formula	space group	system	theory	remark	volume per atom [A^3/atom]	experiment
TiSi4C5	R3m	+1.2% biaxial strain in the (11-20) plane	MACE-MPA-0 (machine-learned potential)	-	11	-
YSc4BN6	P3m1, #156	-	GGA-PBEsol	-	13	-
AgInSn2 intermetallic	P-6m2, #187	-2% [11-20] uniaxial strain	r2SCAN meta-GGA	-	26	-
NbSi3C2Ge2	Amm2	-	GFN1-xTB (tight binding)	doubtful: it relaxed to a cell whose proportions differ from the given one's by over 8%	16	-
In3As2Sb	I-4m2, #119	-	DFT-LDA	-	29	-
GeSiCSn	Pmm2, #25	-	PET-MAD-S 1.6 (machine-learned potential)	-	18	-
BiRuFe2O6 (bismuth ruthenium iron oxide)	R3, #146	-	SevenNet-l3i5 (machine-learned potential)	-	12	-
cubic SrTiO3	Pm-3m	at 10 GPa	rSCAN	-	11	SrTiO3 (Pm-3m) at ambient pressure: volume = 11.85 Å³/atom (diffraction)
KLiZrN2	P-4m2	-	GGA-PBE	-	18	-
InAlNSb	R3m	-	PET-MAD-S 1.6 (machine-learned potential)	-	22	-
TaNbO5	Pm	-	SevenNet-l3i5 (machine-learned potential)	-	14	-
β-NaS	-	biaxially strained by +3% in the (0001) plane	r2SCAN meta-GGA	-	23	unstrained NaS (R-3m): volume = 26.23 Å³/atom (diffraction)
Zn2SnSiO6	R3	+3% biaxial strain in the (11-20) plane	r2SCAN meta-GGA	-	10	-
Ge3Si3N8	Imm2	+2% biaxial strain in the (001) plane	GGA-PBE	-	10	-
MoSSe	P-6m2, #187	biaxially strained by -1% in the (0001) plane	GFN1-xTB (tight binding)	doubtful: it relaxed to a cell whose proportions differ from the given one's by over 8%	19	-
B3P2As	P3m1, #156	-	DFT-LDA	-	12	-
Cd2SSe	P3m1, #156	-	GGA-PBEsol	-	26	-
Ti2WMoC4 (titanium tungsten molybdenum carbide)	C2/m, #12	biaxially strained by +2% in the (001) plane	GGA-PBE	-	11	-
NaInFe4O8 (sodium indium iron oxide)	F-43m, #216	-	MACE-MPA-0 (machine-learned potential)	not the ground state	12	-
PbZnTe2	P-6m2	-	rev-vdW-DF2	-	38	-
ZrHfO4 (zirconium hafnium oxide)	Cmmm, #65	-	PET-MAD-S 1.6 (machine-learned potential)	-	13	-
Ag3Sb (silver antimonide)	Pm-3m, #221	-	PET-OMat-S (machine-learned potential)	-	20	Ag3Sb (Pmm2): volume = 18.93 Å³/atom (diffraction)
Ba3HfTi2O9	Cmmm	+2% uniaxial strain along [100]	GGA-PBE	-	14	-
W2MoN3 (tungsten molybdenum nitride)	Imm2, #44	-	r2SCAN meta-GGA	-	10	-